Simulation summary

We ran r²SCAN on HfTiC2 (R-3m) and found that its mean atomic volume is 11 Å³ per atom.

We ran r²SCAN on FeAlSi2 (Cmce) and found that its theoretical VBM–CBM gap is 0.0 eV.

When rhombohedral aluminum carbide is calculated with r²SCAN, the mean atomic volume is 11 Å³ per atom. In the lab, it shows a volume of 11.42 Å³/atom (diffraction).

We ran r²SCAN+U on copper metasilicate (Pmma) and found that its bulk modulus is 50 GPa.

We ran DD-r²SCANH with spin-orbit coupling on Ag3AsSe3 (R3c) and found that its offset of the lowest direct gap above the band gap computed with DD-r²SCANH is 0.45 eV.

When Fe5Ni7 (P4/mmm) is calculated with the RPA on the volume (on r²SCAN's orbitals), the RPA equilibrium volume is 11.39 Å³ per atom.

When Sc2Se2S (Fddd) is calculated with r²SCAN+rVV10, the mean atomic volume is 23 Å³ per atom.

When Sc2Ru (I4/mcm) is calculated with r²SCAN, the elastic shear modulus is 31 GPa and the Young's modulus is 84 GPa.